Computed values

tetragonal RbAg₂PS₄ in I4̄2m (with the lattice vectors of KAg₂PS₄) was studied in r2SCAN+D3(BJ), where its calculated smallest direct gap equals 1.941 eV.
Within DFT (PBEsol), hexagonal TiNi₅ in P6₃/mmc (remark: without LO-TO splitting) is found to have a highest zone-center phonon frequency of 454 cm-1.
monoclinic Ag₂CoAu₉ in C2/m was studied in MACE-MPA-0 (machine-learned potential), where its bulk modulus equals 124 GPa.
Within HSE06+D3(BJ), monoclinic carbon dioxide in C2/c (at a pressure of 6 GPa) is found to have a calculated band gap of 8.60 eV.
orthorhombic In₅As₃S₃ in Pmm2 was studied in TASK, where its mean electron effective mass equals 0.15 m_e.
Li2CdSiS2Se2 in Cc (+1.5% biaxial strain in the (001) plane) was studied in r2SCAN meta-GGA, where its lattice constant a equals 11.41 Å, its lattice constant b equals 8.057 Å, its lattice constant c equals 7.869 Å, its density equals 3.458 g/cm³, its mean distance to the nearest neighbour equals 2.305 Å and its shortest distance from Li to its first shell of neighbours equals 2.405 Å.
Within MS-B86bl, trigonal ZnHgSSe in P3m1 is found to have a formation energy of -0.36 eV/atom.
monoclinic AsOF in Cc (at a pressure of 8 GPa) was studied in DD-RSH-CAM, where its calculated band gap equals 6.72 eV.
orthorhombic K₂Au₂HfTe₄ in C222 was studied in PET-MAD-S 1.6 (machine-learned potential), where its shear modulus (Hill average) equals 8.44 GPa, its Young's modulus (Hill average) equals 22.81 GPa, its Poisson's ratio (Hill average) equals 0.352, its longitudinal speed of sound in a polycrystal equals 2.361 km/s, its transverse speed of sound in a polycrystal equals 1.129 km/s and its elastic Debye temperature equals 118.6 K.
monoclinic C₈H₆Se₂ in P2₁/c was studied in r2SCAN+D3(BJ), where its bulk modulus equals 11 GPa.
Within DFT (PBEsol), rhombohedral Na₂LiWO₃F₃ in R3 is found to have a calculated smallest direct gap of 4.607 eV.
Within r2SCAN meta-GGA, cubic TiMn₄Al in F4̄3m (-1.5% equibiaxial strain in (111)) is found to have a density of states within about 0.2 eV of the Fermi level of 1.171 states/eV per atom, an energy relative to the unstrained cell of 6.343 meV/atom and a mean in-plane stress, positive in tension of -5.674 GPa.
CoAg6Al in P4/mmm (on the lattice of CoPt6Al) was studied in DFT (PBEsol) (remark: doubtful), where its density of states within about 0.4 eV of the Fermi level equals 0.618 states/eV per atom.
Sc3CoGa3Ge2 in P-62m was studied in PET-MAD-S 1.6 (machine-learned potential), where its volume equals 16.6 Å³/atom.
Within PBEsol+U, tetragonal GdCuOSe in P4/nmm is found to have a calculated band gap of 1.23 eV.
Within r2SCAN meta-GGA, orthorhombic CsAlTe₂ in Ama2 is found to have a formation energy of -0.99 eV/atom.
hexagonal NbMo₂Ru₃ in P6̄m2 was studied in DFT (PBEsol), where its density of states within about 0.2 eV of the Fermi level equals 0.972 states/eV per atom.
Within DFT-LDA, rhombohedral Ir₄Bi₄TeS₃ in R3 is found to have a volume of 19.8 Å³/atom.
hexagonal Sc₂PBi in P6₃/mmc was studied in DFT-LDA, where its density of states within about 0.2 eV of the Fermi level equals 0.525 states/eV per atom, its shear modulus (Hill average) equals 29.75 GPa, its Young's modulus (Hill average) equals 80.16 GPa, its elastic constant C11 equals 100.9 GPa, its elastic constant C12 equals 75.55 GPa and its elastic constant C13 equals 76.65 GPa.
Within r2SCAN meta-GGA, orthorhombic HfZr₃NbN₅ in Imm2 (applied [001]–[010] shear of +4.5%) is found to have a calculated band gap of 0.00 eV.
trigonal Hf₄TiS₅Se₅ in P3m1 (-1% equibiaxial strain in (0001)) was studied in r2SCAN+D3(BJ), where its lattice constant a equals 3.617 Å, its lattice constant c equals 30.18 Å, its density equals 6.396 g/cm³, its mean distance to the nearest neighbour equals 2.560 Å, its shortest distance from Se to its first shell of neighbours equals 2.592 Å and its longest distance from Se to its first shell of neighbours equals 2.652 Å.
Within r2SCAN+D3(BJ), Mo3NbSe8 in P-6m2 is found to have a density of states within about 0.4 eV of the Fermi level of 0.220 states/eV per atom.
Within r2SCAN meta-GGA, tetragonal Co₄CuIn₃ in P4/mmm is found to have a volume of 14.3 Å³/atom.
orthorhombic MgNi₂O₄ in Cmcm (with the lattice vectors of MgTi₂O₄) was studied in r2SCAN meta-GGA, where its density of states within about 0.4 eV of the Fermi level equals 0.271 states/eV per atom, its spin polarisation near the Fermi level equals 86.87 % and its largest spin moment on one atom equals 1.011 μB.
H8Co3P2O12 in P21/c was studied in CHGNet 0.3.0 (machine-learned potential), where its shear modulus (Hill average) equals 14.25 GPa, its Young's modulus (Hill average) equals 33.40 GPa, its Poisson's ratio (Hill average) equals 0.172, its longitudinal speed of sound in a polycrystal equals 3.324 km/s, its transverse speed of sound in a polycrystal equals 2.093 km/s and its elastic Debye temperature equals 330.2 K.
orthorhombic SPF₃ in Pnma was studied in SevenNet-0+D3(BJ) (machine-learned potential) (remark: doubtful: it relaxed to a cell whose proportions differ from the given one's by over 8%), where its volume equals 20.0 Å³/atom.
orthorhombic strontium trisulfide in Aea2 was studied in HSE06 hybrid DFT, where its calculated smallest direct gap equals 2.199 eV and its hole mass (harmonic mean over directions) equals 0.754 m_e.
Within DFT (PBEsol), triclinic Bi₂SO₅ in P1 is found to have a hole mass (harmonic mean over directions) of 1.053 m_e, a shear modulus (Hill average) of 30.69 GPa, a Young's modulus (Hill average) of 76.69 GPa, a Poisson's ratio (Hill average) of 0.249 and a longitudinal speed of sound in a polycrystal of 3.425 km/s.
cubic yttrium disilicide in Fm3̄m was studied in r2SCAN+SOC, where its volume equals 24.0 Å³/atom. In experiments on YSi2 (P6/mmm), the volume is 17.53 Å³/atom (diffraction).
Within DFT (PBEsol), orthorhombic MnFePtNi in Pmmm (remark: doubtful) is found to have a density of states within about 0.2 eV of the Fermi level of 1.268 states/eV per atom, a mean Fermi velocity of 2.734 10⁵ m/s and a spin polarisation near the Fermi level of 14.74 %.
Within DFT-LDA, monoclinic NbVIr₁₀ in C2/m (with the lattice vectors of ZrNbIr₁₀) is found to have a density of states within about 0.4 eV of the Fermi level of 0.783 states/eV per atom.
Ta2TiSiC4 in P3m1 (P3m1 order with 30% unlike pairs) was studied in HSEsol (remark: doubtful: it includes the strain energy of another functional's geometry), where its energy relative to the P3m1 order with 40% unlike pairs equals -12.46 meV/atom.